First-principles data

| Formula | Symmetry | System | observed | Functional | Remark | Result |
|---|---|---|---|---|---|---|
| AgCuAl2S4 | I-42m | - | - | LDA | - | volume 19 Å³ per atom |
| LiSr2AgO4 | P4/mmm, #123 | +1.5% [001] uniaxial strain | - | HSE06 | - | calculated band gap 2.3 eV |
| Hf2Nb2N3 | I4/mmm, #139 | - | - | HSE06 | doubtful: it includes the strain energy of another functional's geometry | formation energy -1.4 eV per atom |
| PbTe2 | I4/mcm, #140 | [110], [001] shear strain component = +4.5% | - | r2SCAN | - | density of states within about 0.2 eV of the Fermi level 0.058 states/eV per atom; energy relative to the unstrained cell 4.196 meV/atom; shear stress 0.894 GPa |
| Cr3N2 | R-3m, #166 | -0.8% [1-100] uniaxial strain | - | PBEsol | - | volume 9 Å³ per atom |
| Co2AsPO8 | P-1, #2 | - | - | r²SCAN+D3(BJ) | - | formation energy -1.5 eV per atom |
| SrMg2N2 | P-3m1 | - | - | PBEsol on HSE06 bands+SOC | - | electron mobility at 300 K (mean over directions) 291.1 cm²/(V s); electron mobility at 300 K (in the basal plane) 265.6 cm²/(V s); electron mobility at 300 K (along c) 342.1 cm²/(V s); electron mobility at 300 K (along the stress) 265.6 cm²/(V s); electron mobility at 300 K (across the stress, on average) 303.8 cm²/(V s) |
| BaAuIn2Ge | I4mm, #107 | in the unit cell of BaAuAl2Ge | - | r2SCAN | - | resistivity times mean free path, ρλ (along c) 52.73 10⁻¹⁶ Ω m² |
| Pd2PtIn3 | P-3m1, #164 | - | - | WC | - | formation energy -0.5 eV per atom |
| TaRh2Al3 | P4mm, #99 | in the unit cell of TaAg2Al3 | - | r2SCAN | - | mean distance to the nearest neighbour 2.590 Å; mean distance from the Rh site to its 12 nearest neighbours 2.689 Å |
| Li2MgCd | Fm-3m, #225 | - | - | r2SCAN | - | phonon-limited resistivity at 300 K 8 μΩ cm |
| t-hafnium dioxide | - | under 5 GPa | HfO2 (P21/c) at ambient pressure: shear modulus = 109.2 GPa (powder, sonic resonance at room temperature); HfO2 (phase not stated) at ambient pressure: Young's modulus = 220 GPa | PBEsol | - | shear modulus (Hill average) 94.43 GPa; Young's modulus (Hill average) 249.6 GPa; elastic constant C11 434.1 GPa; elastic constant C12 265.2 GPa; elastic constant C13 88.58 GPa |
| Zr3SSe3Te2 | P3m1 | - | - | r²SCAN+SOC | - | calculated band gap 0.0 eV |
| NaIn2GaF6 | Fm-3m, #225 | - | - | r2SCAN | - | mean electronic relative permittivity 3.292; long-wavelength refractive index (mean over directions) 1.814; birefringence (extraordinary less ordinary index) 0.000 |
| Zr5Sn | Cmmm | - | - | PET-OMat-S (machine-learned potential) | - | volume 23 Å³ per atom |
| Ag10InSn | C2/m, #12 | - | - | MS2 | - | density of states within about 0.4 eV of the Fermi level 0.275 states/eV per atom |